Al4SiC4 in P63mc by Boltzmann equation in r2SCAN -> share of the lattice thermal conductivity that is tunnelling between modes at 300 K by the Boltzmann equation in r2SCAN 1.00 %, ratio of the best direction's lattice thermal conductivity to the worst's at 300 K by the Boltzmann equation in r2SCAN 1.60, lattice thermal conductivity in its worst direction at 300 K by the Boltzmann equation in r2SCAN 20.25 W/(m K), mean width of the phonons, as a share of their frequency, in r2SCAN at 300 K 0.9 %, mean lattice thermal conductivity in r2SCAN at 300 K 28.31 W/(m K)
LiBC in P63/mmc by Boltzmann equation in r2SCAN+rVV10 -> share of the lattice thermal conductivity that is tunnelling between modes at 300 K by the Boltzmann equation in r2SCAN 0.36 %, ratio of the best direction's lattice thermal conductivity to the worst's at 300 K by the Boltzmann equation in r2SCAN 4.74, lattice thermal conductivity in its worst direction at 300 K by the Boltzmann equation in r2SCAN 28.08 W/(m K), mean width of the phonons, as a share of their frequency, at 300 K by the Boltzmann equation in r2SCAN 0.66 %, mean lattice thermal conductivity at 300 K by the Boltzmann equation in r2SCAN 98.16 W/(m K)
epsilon-Ag2V4O11 in C2/m by Boltzmann equation in r2SCAN -> share of the lattice thermal conductivity that is tunnelling between modes at 300 K by the Boltzmann equation in r2SCAN 32.68 %, ratio of the best direction's lattice thermal conductivity to the worst's at 300 K by the Boltzmann equation in r2SCAN 2.91, lattice thermal conductivity in its worst direction at 300 K by the Boltzmann equation in r2SCAN 1.08 W/(m K), mean width of the phonons, as a share of their frequency, at 300 K by the Boltzmann equation in r2SCAN 6.23 %, mean lattice thermal conductivity at 300 K by the Boltzmann equation in r2SCAN 1.89 W/(m K)
ScTeS in Cmcm by Boltzmann equation in r2SCAN+rVV10 -> share of the lattice thermal conductivity that is tunnelling between modes at 300 K by the Boltzmann equation in r2SCAN 1.18 %, mean width of the phonons, as a share of their frequency, in r2SCAN with dispersion forces at 300 K 1.2 %
β-NaFeO2-type MgSiN2 by Boltzmann equation in r2SCAN+rVV10 -> share of the lattice thermal conductivity that is tunnelling between modes at 300 K by the Boltzmann equation in r2SCAN 0.52 %, ratio of the best direction's lattice thermal conductivity to the worst's at 300 K by the Boltzmann equation in r2SCAN 1.15, lattice thermal conductivity in r2SCAN with dispersion forces at 300 K in the worst direction 54.4 W/(m K), mean width of the phonons, as a share of their frequency, at 300 K by the Boltzmann equation in r2SCAN 0.40 %, mean lattice thermal conductivity at 300 K by the Boltzmann equation in r2SCAN 59.59 W/(m K); vs measured: thermal conductivity 23 W/(m K) (ceramic, 300 K)
Cu4HfSe4 in I-42m by Boltzmann equation in r2SCAN -> share of the lattice thermal conductivity that is tunnelling between modes at 300 K by the Boltzmann equation in r2SCAN 4.79 %, ratio of the best direction's lattice thermal conductivity to the worst's at 300 K by the Boltzmann equation in r2SCAN 1.28, lattice thermal conductivity in its worst direction at 300 K by the Boltzmann equation in r2SCAN 1.89 W/(m K), mean width of the phonons, as a share of their frequency, at 300 K by the Boltzmann equation in r2SCAN 4.15 %, mean lattice thermal conductivity at 300 K by the Boltzmann equation in r2SCAN 2.24 W/(m K)
Zn2OSe in I-42d by Boltzmann equation in r2SCAN -> share of the lattice thermal conductivity that is tunnelling between modes at 300 K by the Boltzmann equation in r2SCAN 1.43 %, ratio of the best direction's lattice thermal conductivity to the worst's at 300 K by the Boltzmann equation in r2SCAN 1.13, lattice thermal conductivity in its worst direction at 300 K by the Boltzmann equation in r2SCAN 10.84 W/(m K), mean width of the phonons, as a share of their frequency, at 300 K by the Boltzmann equation in r2SCAN 1.03 %, mean lattice thermal conductivity at 300 K by the Boltzmann equation in r2SCAN 11.32 W/(m K)
Ag2ZnSiTe4 in I-4 by Boltzmann equation in r2SCAN+rVV10 -> share of the lattice thermal conductivity that is tunnelling between modes at 300 K by the Boltzmann equation in r2SCAN 8.68 %, ratio of the best direction's lattice thermal conductivity to the worst's at 300 K by the Boltzmann equation in r2SCAN 1.14, lattice thermal conductivity in its worst direction at 300 K by the Boltzmann equation in r2SCAN 0.96 W/(m K), mean width of the phonons, as a share of their frequency, at 300 K by the Boltzmann equation in r2SCAN 3.77 %, mean lattice thermal conductivity at 300 K by the Boltzmann equation in r2SCAN 1.05 W/(m K)
Te2SO7 in Pmn21 by Boltzmann equation in r2SCAN+rVV10 -> share of the lattice thermal conductivity that is tunnelling between modes at 300 K by the Boltzmann equation in r2SCAN 15.00 %, ratio of the lattice thermal conductivity in r2SCAN with dispersion forces at 300 K in the best direction to that in the worst 1.39, lattice thermal conductivity in its worst direction at 300 K by the Boltzmann equation in r2SCAN 1.50 W/(m K), mean width of the phonons, as a share of their frequency, in r2SCAN with dispersion forces at 300 K 3.2 %, mean lattice thermal conductivity at 300 K by the Boltzmann equation in r2SCAN 1.73 W/(m K)
CdAlBiTe in R3m by Boltzmann equation in r2SCAN -> share of the lattice thermal conductivity that is tunnelling between modes at 300 K by the Boltzmann equation in r2SCAN 1.00 %, ratio of the best direction's lattice thermal conductivity to the worst's at 300 K by the Boltzmann equation in r2SCAN 1.15, lattice thermal conductivity in its worst direction at 300 K by the Boltzmann equation in r2SCAN 6.11 W/(m K), mean width of the phonons, as a share of their frequency, in r2SCAN at 300 K 1.1 %, mean lattice thermal conductivity at 300 K by the Boltzmann equation in r2SCAN 6.73 W/(m K)
SrGa2As2 in P2/m by Boltzmann equation in r2SCAN -> share of the lattice thermal conductivity that is tunnelling between modes at 300 K by the Boltzmann equation in r2SCAN 5.23 %, ratio of the best direction's lattice thermal conductivity to the worst's at 300 K by the Boltzmann equation in r2SCAN 1.60, lattice thermal conductivity in its worst direction at 300 K by the Boltzmann equation in r2SCAN 3.61 W/(m K), mean width of the phonons, as a share of their frequency, at 300 K by the Boltzmann equation in r2SCAN 1.06 %, mean lattice thermal conductivity at 300 K by the Boltzmann equation in r2SCAN 4.70 W/(m K)
Zn3In2Se6 in R3 by Boltzmann equation in r2SCAN -> share of the lattice thermal conductivity that is tunnelling between modes at 300 K by the Boltzmann equation in r2SCAN 2.12 %, ratio of the best direction's lattice thermal conductivity to the worst's at 300 K by the Boltzmann equation in r2SCAN 1.05, lattice thermal conductivity in its worst direction at 300 K by the Boltzmann equation in r2SCAN 4.18 W/(m K), mean width of the phonons, as a share of their frequency, at 300 K by the Boltzmann equation in r2SCAN 1.39 %, mean lattice thermal conductivity at 300 K by the Boltzmann equation in r2SCAN 4.24 W/(m K)
MgTeO4 in Pbcn by Boltzmann equation in r2SCAN -> share of the lattice thermal conductivity that is tunnelling between modes at 300 K by the Boltzmann equation in r2SCAN 5.15 %, ratio of the best direction's lattice thermal conductivity to the worst's at 300 K by the Boltzmann equation in r2SCAN 1.61, lattice thermal conductivity in r2SCAN at 300 K in the worst direction 6.41 W/(m K), mean width of the phonons, as a share of their frequency, at 300 K by the Boltzmann equation in r2SCAN 1.26 %, mean lattice thermal conductivity at 300 K by the Boltzmann equation in r2SCAN 7.96 W/(m K)
Cu2MgSnTe4 in I-42m by Boltzmann equation in r2SCAN+rVV10 -> share of the lattice thermal conductivity that is tunnelling between modes at 300 K by the Boltzmann equation in r2SCAN 1.17 %, ratio of the best direction's lattice thermal conductivity to the worst's at 300 K by the Boltzmann equation in r2SCAN 1.25, lattice thermal conductivity in its worst direction at 300 K by the Boltzmann equation in r2SCAN 5.23 W/(m K), mean width of the phonons, as a share of their frequency, at 300 K by the Boltzmann equation in r2SCAN 1.54 %, mean lattice thermal conductivity at 300 K by the Boltzmann equation in r2SCAN 6.10 W/(m K)
Pb7GeO16 in Immm by Boltzmann equation in r2SCAN -> share of the lattice thermal conductivity that is tunnelling between modes at 300 K by the Boltzmann equation in r2SCAN 11.00 %, mean width of the phonons, as a share of their frequency, at 300 K by the Boltzmann equation in r2SCAN 2.70 %
Y3GaO6 in Cmc21 by Boltzmann equation in r2SCAN -> share of the lattice thermal conductivity that is tunnelling between modes at 300 K by the Boltzmann equation in r2SCAN 7.78 %, ratio of the best direction's lattice thermal conductivity to the worst's at 300 K by the Boltzmann equation in r2SCAN 1.68, lattice thermal conductivity in its worst direction at 300 K by the Boltzmann equation in r2SCAN 4.31 W/(m K), mean width of the phonons, as a share of their frequency, at 300 K by the Boltzmann equation in r2SCAN 1.81 %, mean lattice thermal conductivity at 300 K by the Boltzmann equation in r2SCAN 5.70 W/(m K), mean lattice thermal conductivity in r2SCAN at 300 K in grains of 20 nm 2.39 W/(m K)
Sn2SiTe6 in C2/c by Boltzmann equation in r2SCAN+rVV10 -> share of the lattice thermal conductivity that is tunnelling between modes at 300 K by the Boltzmann equation in r2SCAN 17.45 %, ratio of the best direction's lattice thermal conductivity to the worst's at 300 K by the Boltzmann equation in r2SCAN 1.70, lattice thermal conductivity in its worst direction at 300 K by the Boltzmann equation in r2SCAN 0.40 W/(m K), mean width of the phonons, as a share of their frequency, at 300 K by the Boltzmann equation in r2SCAN 2.44 %, mean lattice thermal conductivity at 300 K by the Boltzmann equation in r2SCAN 0.51 W/(m K)
CuIn3Se5 in P1 by Boltzmann equation in r2SCAN+rVV10 -> share of the lattice thermal conductivity that is tunnelling between modes at 300 K by the Boltzmann equation in r2SCAN 2.56 %, ratio of the best direction's lattice thermal conductivity to the worst's at 300 K by the Boltzmann equation in r2SCAN 1.20, lattice thermal conductivity in its worst direction at 300 K by the Boltzmann equation in r2SCAN 3.02 W/(m K), mean width of the phonons, as a share of their frequency, at 300 K by the Boltzmann equation in r2SCAN 1.88 %, mean lattice thermal conductivity at 300 K by the Boltzmann equation in r2SCAN 3.27 W/(m K), mean lattice thermal conductivity in r2SCAN with dispersion forces at 300 K in grains of 20 nm 0.931 W/(m K)
LuBiTe3 in R3m by Boltzmann equation in r2SCAN+rVV10 -> share of the lattice thermal conductivity that is tunnelling between modes at 300 K by the Boltzmann equation in r2SCAN 2.20 %, ratio of the best direction's lattice thermal conductivity to the worst's at 300 K by the Boltzmann equation in r2SCAN 3.18, lattice thermal conductivity in r2SCAN with dispersion forces at 300 K in the worst direction 0.899 W/(m K), mean width of the phonons, as a share of their frequency, in r2SCAN with dispersion forces at 300 K 1.5 %, mean lattice thermal conductivity at 300 K by the Boltzmann equation in r2SCAN 2.21 W/(m K)
columbite CdNb2O6 by Boltzmann equation in r2SCAN -> share of the lattice thermal conductivity that is tunnelling between modes at 300 K by the Boltzmann equation in r2SCAN 13.36 %, ratio of the best direction's lattice thermal conductivity to the worst's at 300 K by the Boltzmann equation in r2SCAN 1.79, lattice thermal conductivity in its worst direction at 300 K by the Boltzmann equation in r2SCAN 3.08 W/(m K), mean width of the phonons, as a share of their frequency, at 300 K by the Boltzmann equation in r2SCAN 2.18 %, mean lattice thermal conductivity in r2SCAN at 300 K 4.13 W/(m K)
chalcopyrite CuGaTe2 in I-42d by Boltzmann equation in r2SCAN+rVV10 -> share of the lattice thermal conductivity that is tunnelling between modes at 300 K by the Boltzmann equation in r2SCAN 1.21 %, ratio of the best direction's lattice thermal conductivity to the worst's at 300 K by the Boltzmann equation in r2SCAN 1.00, lattice thermal conductivity in its worst direction at 300 K by the Boltzmann equation in r2SCAN 13.16 W/(m K), mean width of the phonons, as a share of their frequency, at 300 K by the Boltzmann equation in r2SCAN 0.98 %, mean lattice thermal conductivity in r2SCAN with dispersion forces at 300 K 13.17 W/(m K); vs measured: thermal conductivity 0.064 W/(cm K) (chalcopyrite)
Cs2Ga6Ge3Te14 in P-3m1 by Boltzmann equation in r2SCAN+rVV10 -> share of the lattice thermal conductivity that is tunnelling between modes at 300 K by the Boltzmann equation in r2SCAN 20.27 %, ratio of the best direction's lattice thermal conductivity to the worst's at 300 K by the Boltzmann equation in r2SCAN 1.49, lattice thermal conductivity in its worst direction at 300 K by the Boltzmann equation in r2SCAN 0.41 W/(m K), mean width of the phonons, as a share of their frequency, at 300 K by the Boltzmann equation in r2SCAN 4.38 %, mean lattice thermal conductivity in r2SCAN with dispersion forces at 300 K 0.482 W/(m K)
Ga4SnSb2Te in I-42m by Boltzmann equation in r2SCAN+rVV10 -> share of the lattice thermal conductivity that is tunnelling between modes at 300 K by the Boltzmann equation in r2SCAN 1.04 %, ratio of the lattice thermal conductivity in r2SCAN with dispersion forces at 300 K in the best direction to that in the worst 1.12, lattice thermal conductivity in r2SCAN with dispersion forces at 300 K in the worst direction 13.33 W/(m K), mean width of the phonons, as a share of their frequency, in r2SCAN with dispersion forces at 300 K 0.7 %, mean lattice thermal conductivity at 300 K by the Boltzmann equation in r2SCAN 14.38 W/(m K)
α-ZnP2 by Boltzmann equation in r2SCAN -> share of the lattice thermal conductivity that is tunnelling between modes at 300 K by the Boltzmann equation in r2SCAN 1.00 %, ratio of the best direction's lattice thermal conductivity to the worst's at 300 K by the Boltzmann equation in r2SCAN 1.14, lattice thermal conductivity in its worst direction at 300 K by the Boltzmann equation in r2SCAN 17.91 W/(m K), mean width of the phonons, as a share of their frequency, at 300 K by the Boltzmann equation in r2SCAN 0.70 %, mean lattice thermal conductivity at 300 K by the Boltzmann equation in r2SCAN 19.63 W/(m K), mean lattice thermal conductivity in r2SCAN at 300 K in grains of 20 nm 2.31 W/(m K); vs measured: thermal conductivity 14 W/(m K) (single crystal, 300 K)
BaMg2(AsO4)2 in R-3 by Boltzmann equation in r2SCAN -> share of the lattice thermal conductivity that is tunnelling between modes at 300 K by the Boltzmann equation in r2SCAN 10.04 %, ratio of the best direction's lattice thermal conductivity to the worst's at 300 K by the Boltzmann equation in r2SCAN 2.56, lattice thermal conductivity in its worst direction at 300 K by the Boltzmann equation in r2SCAN 1.66 W/(m K), mean width of the phonons, as a share of their frequency, at 300 K by the Boltzmann equation in r2SCAN 2.21 %, mean lattice thermal conductivity in r2SCAN at 300 K 3.38 W/(m K)
Ag4HfTe4 in I-42m by Boltzmann equation in r2SCAN -> share of the lattice thermal conductivity that is tunnelling between modes at 300 K by the Boltzmann equation in r2SCAN 9.72 %, ratio of the best direction's lattice thermal conductivity to the worst's at 300 K by the Boltzmann equation in r2SCAN 1.51, lattice thermal conductivity in its worst direction at 300 K by the Boltzmann equation in r2SCAN 0.60 W/(m K), mean width of the phonons, as a share of their frequency, at 300 K by the Boltzmann equation in r2SCAN 6.08 %, mean lattice thermal conductivity in r2SCAN at 300 K 0.80 W/(m K)
Sc2SiTe in R-3m by Boltzmann equation in r2SCAN+rVV10 -> share of the lattice thermal conductivity that is tunnelling between modes at 300 K by the Boltzmann equation in r2SCAN 0.72 %, mean width of the phonons, as a share of their frequency, in r2SCAN with dispersion forces at 300 K 0.7 %
wurtzite-derived Zn3MoN4 by Boltzmann equation in r2SCAN -> share of the lattice thermal conductivity that is tunnelling between modes at 300 K by the Boltzmann equation in r2SCAN 1.00 %, ratio of the best direction's lattice thermal conductivity to the worst's at 300 K by the Boltzmann equation in r2SCAN 1.22, lattice thermal conductivity in its worst direction at 300 K by the Boltzmann equation in r2SCAN 28.82 W/(m K), mean width of the phonons, as a share of their frequency, at 300 K by the Boltzmann equation in r2SCAN 1.10 %, mean lattice thermal conductivity at 300 K by the Boltzmann equation in r2SCAN 31.43 W/(m K), mean lattice thermal conductivity in r2SCAN at 300 K in grains of 20 nm 5.5 W/(m K)
FeSi-type OsSi in P213 by Boltzmann equation in r2SCAN -> share of the lattice thermal conductivity that is tunnelling between modes at 300 K by the Boltzmann equation in r2SCAN 0.46 %, ratio of the best direction's lattice thermal conductivity to the worst's at 300 K by the Boltzmann equation in r2SCAN 1.00, lattice thermal conductivity in its worst direction at 300 K by the Boltzmann equation in r2SCAN 18.08 W/(m K), mean width of the phonons, as a share of their frequency, at 300 K by the Boltzmann equation in r2SCAN 0.48 %, mean lattice thermal conductivity at 300 K by the Boltzmann equation in r2SCAN 18.08 W/(m K), mean lattice thermal conductivity in r2SCAN at 300 K in grains of 50 nm 8.5 W/(m K)
Ga2GeSe in I-42d by Boltzmann equation in r2SCAN -> share of the lattice thermal conductivity that is tunnelling between modes at 300 K by the Boltzmann equation in r2SCAN 1.92 %, ratio of the best direction's lattice thermal conductivity to the worst's at 300 K by the Boltzmann equation in r2SCAN 1.03, lattice thermal conductivity in its worst direction at 300 K by the Boltzmann equation in r2SCAN 9.65 W/(m K), mean width of the phonons, as a share of their frequency, at 300 K by the Boltzmann equation in r2SCAN 1.15 %, mean lattice thermal conductivity at 300 K by the Boltzmann equation in r2SCAN 9.83 W/(m K)
Ca3Al2O6 in I4/mmm by Boltzmann equation in r2SCAN -> share of the lattice thermal conductivity that is tunnelling between modes at 300 K by the Boltzmann equation in r2SCAN 10.89 %, ratio of the best direction's lattice thermal conductivity to the worst's at 300 K by the Boltzmann equation in r2SCAN 1.81, lattice thermal conductivity in its worst direction at 300 K by the Boltzmann equation in r2SCAN 4.68 W/(m K), mean width of the phonons, as a share of their frequency, in r2SCAN at 300 K 2.6 %, mean lattice thermal conductivity in r2SCAN at 300 K 7.22 W/(m K)
wurtzite ZnTe by Boltzmann equation in r2SCAN -> share of the lattice thermal conductivity that is tunnelling between modes at 300 K by the Boltzmann equation in r2SCAN 0.27 %, ratio of the best direction's lattice thermal conductivity to the worst's at 300 K by the Boltzmann equation in r2SCAN 1.03, lattice thermal conductivity in its worst direction at 300 K by the Boltzmann equation in r2SCAN 15.67 W/(m K), mean width of the phonons, as a share of their frequency, at 300 K by the Boltzmann equation in r2SCAN 0.96 %, mean lattice thermal conductivity in r2SCAN at 300 K 15.85 W/(m K); vs measured: ZnTe (F-43m): thermal conductivity 18 W/(m K) (300 K)